Computed values

| crystal | space group | method | result | experiment |
|---|---|---|---|---|
| CsK2RbI2Br2 | I-4m2 | PET-OMat-S+D3(BJ) (machine-learned potential) | bulk modulus 12 GPa | - |
| 1T-FeCl2 | P-3m1 | rev-vdW-DF2 | volume 20.3 Å³ per atom | FeCl2 (R-3m): volume = 21.91 Å³/atom (diffraction) |